Simulation summary

La5Ni2As in I4/mcm by DFT (r2SCAN) -> enthalpy of formation -0.54 eV/atom
NaRuO3 in Pnma by DFT (r2SCAN) -> enthalpy of formation -1.38 eV/atom
orthorhombic MnV₂N₃ in Amm2, #38 by DFT-PBEsol -> enthalpy of formation -0.99 eV/atom
triclinic CsK₄GeO₃(NH)(NH₂) in P1, #1 by DFT (r2SCAN) -> enthalpy of formation -1.03 eV/atom
rhombohedral V₃WTe₇Se in R3m, #160 by r2SCAN+rVV10 -> enthalpy of formation -0.37 eV/atom
YPt7In2 in I4/mmm by DFT (r2SCAN) -> enthalpy of formation -0.54 eV/atom
rhombohedral ZnInSbPo in R3m, #160 by r2SCAN+rVV10 -> enthalpy of formation -0.18 eV/atom
rhombohedral CaY₂Ag₂O₅ in R3̄m, #166 by DFT (r2SCAN) -> enthalpy of formation -2.38 eV/atom
monoclinic Y₃ScP₄ in C2/m, #12 by DFT (r2SCAN) -> enthalpy of formation -1.81 eV/atom
monoclinic Mn₃Fe₉O₁₆ in Cm, #8 by r2SCAN+U -> enthalpy of formation -1.78 eV/atom
chalcopyrite BeSiAs₂ in I4̄2d, #122 by DFT (r2SCAN) -> enthalpy of formation -0.29 eV/atom
tetragonal In₂GeO₂ in P4̄2₁m, #113 by DFT (r2SCAN) -> enthalpy of formation -1.23 eV/atom
Sc4GaN5 in I4/m by DFT (r2SCAN) -> enthalpy of formation -1.73 eV/atom
Mo4NH2 in Pbam by DFT (r2SCAN) -> enthalpy of formation -0.16 eV/atom
Zn4PF5 in P2 by r2SCAN+rVV10 -> enthalpy of formation -1.99 eV/atom
cubic V₆IrSi in Pm3̄, #200 by DFT (r2SCAN) -> enthalpy of formation -0.52 eV/atom
Mn5Ge3 in P63/mcm by DFT (r2SCAN) -> enthalpy of formation -0.19 eV/atom
trigonal CrNb₂S₄ in P3̄m1, #164 by r2SCAN+rVV10 -> enthalpy of formation -1.18 eV/atom
triclinic HgThMoSe₆ in P1, #1 by r2SCAN+rVV10 -> enthalpy of formation -0.96 eV/atom
hexagonal Ba₃MnAsF₅ in P6₃mc, #186 by r2SCAN+U -> enthalpy of formation -3.33 eV/atom
orthorhombic MgCo₂O₃ in Cmc2₁, #36 by r2SCAN+U -> enthalpy of formation -1.79 eV/atom
trigonal CoGaAl₂ in P3̄m1, #164 by DFT (r2SCAN) -> enthalpy of formation -0.17 eV/atom
monoclinic Cs₈In₆Si₇O₂₆ in Cm, #8 by r2SCANh -> enthalpy of formation -2.36 eV/atom
tetragonal LaNi₂P₄ in I4/mmm, #139 by DFT (r2SCAN) -> enthalpy of formation -0.82 eV/atom
orthorhombic CoNiIn₃ in C222, #21 by DFT (r2SCAN) -> enthalpy of formation -0.07 eV/atom
β-AuSe in C2/m, #12, non-spin-polarized by r2SCAN+rVV10 -> enthalpy of formation -0.09 eV/atom; vs expt.: AuSe (C2/m): formation enthalpy = -8.361 kJ/mol (powder, 298.15 K, EMF of solid-state galvanic cells)
orthorhombic Co₂Rh in Pnma, #62 by DFT (r2SCAN) -> enthalpy of formation 0.01 eV/atom
monoclinic Ti₇Mo₃Te₁₆ in Cm, #8 by DFT (r2SCAN) -> enthalpy of formation -0.63 eV/atom
MnHfN2 in P3m1 by DFT (r2SCAN) -> enthalpy of formation -1.33 eV/atom
triclinic SnS₃ in P1̄, #2 by r2SCAN+rVV10 -> enthalpy of formation -0.38 eV/atom
tetragonal PdIn₂Se₄ in I4/mmm, #139 by r2SCAN+rVV10 -> enthalpy of formation -0.43 eV/atom
tetragonal ordered Ga₀.₆₂₅Al₀.₃₇₅As in P4̄, #81 by DFT (r2SCAN) -> enthalpy of formation -0.52 eV/atom